Computed values

r2SCAN gives LaCuO3 (space group R-3c) (-1% uniaxial strain along [11-20]) a volume of 11.4 Å³ per atom. In experiments on unstrained LaCuO3 (R-3c), the volume is 11.54 Å³/atom (diffraction).
rev-vdW-DF2 predicts that In2ZnGeO6 (space group P-3m1) has a volume of 12.8 Å³ per atom.
r2SCAN predicts that Sn9Ge3Si8 (space group C2) (uniaxial [001] strain of +1%) has a volume of 26.9 Å³ per atom.
r²SCAN+D3(BJ) predicts that C16H10ZnN4O2 (space group P-1) has a volume of 9.7 Å³ per atom.
r2SCAN predicts that Re8Ge (space group I4/mmm) has a volume of 14.8 Å³ per atom.
LDA gives Au2Mg2Ba (space group I4/mmm) (uniaxial [001] strain of -0.75%) a volume of 23.6 Å³ per atom.
r2SCAN predicts that Au7Cu (space group Fmmm) has a volume of 16.9 Å³ per atom.
rev-vdW-DF2 predicts that PtSn3S8 (space group P-3m1) has a volume of 21.8 Å³ per atom.